Computed values

crystal; symmetry; case; functional; result; experimental value
triclinic O16Po4SeTe3; P1, #1; carriers: electrons; HSE; "me* (HSE06, lightest direction) 0.42 m_0; effective mass m* of electrons along the axis of largest mass from the HSE06 hybrid functional 1.29 m_0; assured m*_DOS,e (HSE06) 0.70 m_0; n-type Fermi surface complexity factor Nv*K* from HSE06 1.1; assured n-type complexity factor calculated with the HSE06 hybrid functional 1.1; smallest HSE06 direct gap between the first and second conduction bands near the band edge 0.43 eV"; -
Cu2WTe4; P-421c; -; rev-vdW-DF2; calculated Eg 0.5 eV; -
monoclinic Ce24CsO48; C2/m, #12; -; r²SCAN; "ρ 6.47 g/cm3; decomposition energy (negative if stable) 27 meV per atom; cohesion energy 6.83 eV per atom; density of states at the Fermi level 0.30 per eV per atom"; -
tetragonal AlKS6Si2; I4/mcm, #140; -; HSE; calculated Eg 4.4 eV; -
tetragonal InLaLi2Se4; I-42m, #121; -; r²SCAN; ΔHf -1.5 eV per atom; -
SrSeO4; Ia-3d; -; GGA-PBEsol; average volume per atom 15 Å³/atom; SrSeO4 (P21/c): volume 14.52 Å³/atom (diffraction)
hexagonal N2PtRe; P6_3/mmc, #194; -; GGA-PBEsol; "ρ 15.50 g/cm3; decomposition energy (negative if stable) -157 meV per atom; density of states at the Fermi level 0.16 per eV per atom"; -
monoclinic CdCuGaS3; Cm, #8; neutral vacant S site (VS), under sulfur-rich conditions; r²SCAN; defect formation enthalpy ΔHf 2.5 eV; -